Computed values

crystal & symmetry & case & theory & remark & highest zone-center phonon frequency [cm-1] & expt. \\
\hline
CuInSe2 & P-4m2 & +1% biaxial strain in the (001) plane & DFT-r2SCAN & without LO-TO splitting & 204 & unstrained CuInSe2 (I-42d): highest zone-centre phonon 212 cm⁻¹ (unpolarised far-infrared reflectivity) \\
Mn6Co2CN & P4/mmm, #123 & - & PET-OMat-S (machine-learned potential) & without LO-TO splitting & 733 & - \\
Ag2TaNbO6 & P4/mmm, #123 & - & DFT-PBE & without LO-TO splitting & 867 & - \\
Ba2SnPbO6 & Fm-3m, #225 & - & PET-MAD-S 1.6+D3(BJ) (machine-learned potential) & without LO-TO splitting & 731 & - \\
LaY2ScO6 & Cm, #8 & - & MACE-MPA-0+D3(BJ) (machine-learned potential) & without LO-TO splitting & 586 & - \\
SnSiO4 & Cmmm, #65 & (001) plane strained biaxially by -1% & DFT-PBEsol & without LO-TO splitting & 847 & - \\
Ru4N & Pm-3m & - & DFT-PBEsol & doubtful; without LO-TO splitting & 450 & - \\
SrSnO3 & Imma, #74 & - & revPBE+D3 & without LO-TO splitting & 690 & - \\
InAl3O6 & Pm, #6 & - & MACE-MPA-0 (machine-learned potential) & without LO-TO splitting & 904 & - \\
VSi2 & I4/mmm, #139 & cell parameters taken from MoSi2 & DFT-PBEsol & without LO-TO splitting & 376 & - \\
MgLi2SiS4 & Pmn2_1, #31 & - & DFT-PBE & without LO-TO splitting & 520 & - \\
ScBi2GaO6 & R3, #146 & - & PET-OMat-S (machine-learned potential) & without LO-TO splitting & 637 & - \\